Simulation summary

Q: What does AM05 give for rhombohedral ordered Hf<sub>0.75</sub>Zr<sub>0.25</sub>C (R-3m, #166) (-2.25% [0001] uniaxial strain)?
A: The density of states within about 0.2 eV of the Fermi energy is 0.143 states/eV per atom.

Q: What does HSE06@PBE give for trigonal CaMg<sub>2</sub>Bi<sub>2</sub> (P-3m1, #164) (+1.5% [0001] uniaxial strain)?
A: The calculated E<sub>g</sub>^dir is 1.180 eV.

Q: What does rSCAN give for monoclinic ordered PtS<sub>0.75</sub>Se<sub>0.75</sub>Te<sub>0.5</sub> (Pm, #6) (remark: doubtful)?
A: The density of states within about 0.4 eV of the Fermi energy is 0.215 states/eV per atom.

Q: What does PBE give for Hf3Nb3C4 (P3m1) (at 5 GPa)?
A: The density of states within about 0.2 eV of the Fermi energy is 0.484 states/eV per atom.

Task: estimate the PET-OMat-S (machine-learned potential) result for tetragonal LaRh<sub>2</sub>InBi (I4mm, #107).
Answer: C<sub>44</sub> 20.04 GPa, isotropic Poisson ratio (VRH) 0.398, polycrystalline P-wave velocity 3.301 km/s, aggregate shear-wave velocity V<sub>S</sub> 1.360 km/s and Debye temperature derived from elastic moduli 159.8 K

Task: estimate the HSE06@PBE result for trigonal ordered Mg<sub>0.5</sub>Cd<sub>0.5</sub>S<sub>0.5</sub>Se<sub>0.5</sub> (P3m1, #156) (-0.8% isotropic strain within the (10-10) plane).
Answer: calculated bandgap energy 2.21 eV

Q: What does B3LYP give for orthorhombic ScInGaN<sub>3</sub> (Imm2, #44) (+1.2% isotropic strain within the (001) plane)?
A: The calculated bandgap energy is 2.67 eV.

Task: estimate the PBE result for rhombohedral Ga<sub>5</sub>AlN<sub>6</sub> (R3, #146) (+0.8% [0001] uniaxial strain).
Answer: electron band mass 0.18 m₀

Task: estimate the HSE06@PBE result for trigonal Ge<sub>3</sub>BrI<sub>5</sub> (P3m1, #156).
Answer: calculated E<sub>g</sub>^dir 2.393 eV

Task: estimate the LDA result for trigonal VSnSe<sub>4</sub> (P-3m1, #164).
Answer: total magnetic moment per atom 0.18 μ_B/atom

Q: What does r²SCAN+rVV10 give for orthorhombic NbVO<sub>4</sub> (Pmn2<sub>1</sub>, #31) (+1.5% [010] uniaxial strain)?
A: The total magnetic moment per atom is 0.33 μ_B/atom.

Task: estimate the PBEsol+D3(BJ) result for monoclinic ordered SnS<sub>1.5</sub>Se<sub>0.5</sub> (Cm, #8).
Answer: calculated bandgap energy 0.85 eV

Q: What does PBE give for tetragonal La<sub>2</sub>NiZnSb<sub>4</sub> (P-4m2, #115) (at a pressure of 4 GPa)?
A: The density of states within about 0.2 eV of the Fermi energy is 0.315 states/eV per atom.

When VO2 (P42/mnm) is measured, the volume is 9.77 Å³/atom (diffraction).
Task: estimate the SevenNet-l3i5 (machine-learned potential) result for tetragonal rutile VO<sub>2</sub> (remark: doubtful: it relaxed to a cell whose proportions differ from the given one's by over 8%).
Answer: average volume per atom 10.3 Å³ per atom

Task: estimate the WC result for cubic BAs (F-43m).
Answer: ΔH<sub>f</sub> -0.01 eV per atom

Task: estimate the LDA result for rhombohedral Ta<sub>2</sub>C (R-3m, #166).
Answer: density of states within about 0.2 eV of the Fermi energy 0.616 states/eV per atom and average electron speed at the Fermi level 3.886 10⁵ m/s